TaNiAl2 in I4/mmm, at 6 GPa by DFT (PBEsol) -> density of states within about 0.2 eV of the Fermi level 0.758 states/eV per atom, mean Fermi velocity 2.811 10⁵ m/s
monoclinic Hf1 Pt1 Se8 Sn2 in C2/m by r2SCAN meta-GGA (remark: doubtful) -> mean electron effective mass 0.31 electron masses
cubic Hf1 O6 Pb2 Ti1 in Fm-3m by SCAN -> mean electron effective mass 0.85 electron masses
Hf1 S4 Zr1, nanosheet, in-plane ε_xx = ε_yy = -3% by r2SCAN meta-GGA -> mean in-plane stress, positive in tension -3.461 N/m
cubic Al1 Cu1 in Pm-3m by r2SCAN meta-GGA -> volume 12.9 Å³ per atom [observed: Al1 Cu1 (C2/m): volume = 14.03 Å³/atom (diffraction)]
simple cubic tin by PET-OMAD-S (machine-learned potential) -> bulk modulus 50 GPa [observed: Sn (I41/amd): bulk modulus = 58.2 GPa (cast)]
tetragonal Al2 La1 Lu1 O6 in I-42m by DFT (PBE) -> hole mass (harmonic mean over directions) 1.104 m_e
W3MoS8 in P-6m2, at 1.5 GPa by r2SCAN meta-GGA -> mean electron effective mass 0.52 electron masses
tetragonal Fe1 Sc1 Ta2 in P4/mmm by DFT (PBE) -> density of states within about 0.2 eV of the Fermi level 0.917 states/eV per atom, mean Fermi velocity 3.283 10⁵ m/s, spin polarisation near the Fermi level 0.04 %, largest spin moment on one atom 0.946 μB
orthorhombic Cu1 Mg1 P1 in Pnma by r2SCAN meta-GGA -> lattice constant a 6.487 Å, lattice constant b 3.819 Å, lattice constant c 7.086 Å, density 4.497 g/cm³, mean distance to the nearest neighbour 2.455 Å, shortest distance from P to its first shell of neighbours 2.394 Å [observed: a = 6.538, b = 3.839, c = 7.175 Å (powder XRD, on the paper's own axes)]
tetragonal Fe6 Pd5 Pt1 in P4/mmm, uniaxially strained by -2.4% along [100] by DFT (PBE) -> net magnetic moment 1.62 μB per atom
tetragonal Al1 Ga1 in P4/mmm, pressure: 8 GPa by MACE-MPA-0 (machine-learned potential) -> volume 15.7 Å³ per atom